## Al5Ni2PtCo2 (P4mm)
SevenNet-l3i5 (machine-learned potential) results
volume per atom: 12.5 Å3/atom

## AlB2N3 (C2/m), at 1 GPa
rev-vdW-DF2 results
volume per atom: 10.0 Å3/atom

## YGe2 (I41/amd), +2% biaxial strain in the (001) plane
GGA-PBEsol results
volume per atom: 21.6 Å3/atom

## WV4C4P (R-3m)
PET-MAD-S 1.6 (machine-learned potential) results
volume per atom: 10.2 Å3/atom

## CoMo2W (R-3m)
EAM (force field) results
remark: doubtful: it relaxed to a cell whose proportions differ from the given one's by over 8%
volume per atom: 15.9 Å3/atom

## ordered InP0.4As0.2Sb0.4 (I-4m2)
r²SCAN results
volume per atom: 29.9 Å3/atom

## Hf2AgCuK2S6 (Amm2)
SevenNet-0 (machine-learned potential) results
volume per atom: 22.6 Å3/atom

## LuNi2TaO6 (R3)
CAM-B3LYP results
volume per atom: 11.4 Å3/atom

## ordered Cd0.125Mg0.875S0.75Se0.25 (P3m1), +2% biaxial strain in the (0001) plane
SevenNet-0 (machine-learned potential) results
volume per atom: 25.1 Å3/atom

## Zn2Si2P3Sb (C2)
HSE results
volume per atom: 21.0 Å3/atom

## SiBr3At (Pmn21)
HSE06+D3 results
volume per atom: 41.9 Å3/atom

## SnNb7 (I4/mmm), +1.2% biaxial strain in the (110) plane
r²SCAN results
volume per atom: 18.7 Å3/atom

## C5H6N4S (P21)
rVV10 results
volume per atom: 10.5 Å3/atom

## InB3N4 (Cm)
GFN1-xTB (tight binding) results
remark: doubtful: it relaxed to a cell whose proportions differ from the given one's by over 8%
volume per atom: 12.0 Å3/atom

## Rh7Ag (R-3m)
GGA-PBEsol results
volume per atom: 13.9 Å3/atom

## Cu2AgScF8 (I-4), +1.2% biaxial strain in the (001) plane
GGA-PBEsol results
volume per atom: 12.2 Å3/atom

## MgCd5SSe5 (P3m1)
PET-MAD-S 1.6 (machine-learned potential) results
volume per atom: 27.8 Å3/atom

## GaIn4Au3Ba2 (P-4m2), -1.5% biaxial strain in the (100) plane
PET-OMat-S (machine-learned potential) results
volume per atom: 26.9 Å3/atom

## Ni2Cu (P2/m)
EAM (force field) results
volume per atom: 11.2 Å3/atom

## CoHfSi (Pnma), +2.4% biaxial strain in the (001) plane
PET-OMat-S (machine-learned potential) results
volume per atom: 14.8 Å3/atom

## Ir3Co4 (Imm2)
GGA-PBEsol results
remark: not the ground state
volume per atom: 12.0 Å3/atom

## Cu9NiPt2 (Cmmm), +1.5% biaxial strain in the (001) plane
EAM (force field) results
volume per atom: 11.8 Å3/atom

## LuTaO4 (Cmc21), +2% uniaxial strain along [001]
r²SCAN results
volume per atom: 13.2 Å3/atom
measured: unstrained LuTaO4 (P2/c): volume 11.92 Å³/atom (diffraction)

## SnPb3Cd2S6 (P3m1)
r²SCAN results
volume per atom: 24.0 Å3/atom

## C4H16Cl4FeN2 (P21/c)
SevenNet-l3i5+D3(BJ) (machine-learned potential) results
volume per atom: 10.8 Å3/atom
measured: volume 11.92 Å³/atom (173 K, diffraction)

## InAl3AsSb3 (Amm2)
MACE-MPA-0 (machine-learned potential) results
volume per atom: 29.6 Å3/atom

## Cu2SrO2 (I41/amd), +0.5% biaxial strain in the (110) plane
HSE results
volume per atom: 14.9 Å3/atom

## Pb4CdS4Se (R3m)
r²SCAN results
volume per atom: 25.9 Å3/atom

## AlW2Nb (P4/mmm), P4/mmm order with 67% unlike pairs
PET-OMat-S (machine-learned potential) results
volume per atom: 16.3 Å3/atom

## Ag2CdBr2I2 (P1)
r²SCAN results
volume per atom: 35.1 Å3/atom

## zirconium disulfide (P63mc), +1% biaxial strain in the (0001) plane
r²SCAN+D3(BJ) results
volume per atom: 23.3 Å3/atom

## GaBP2 (P-4m2)
r²SCAN results
volume per atom: 15.6 Å3/atom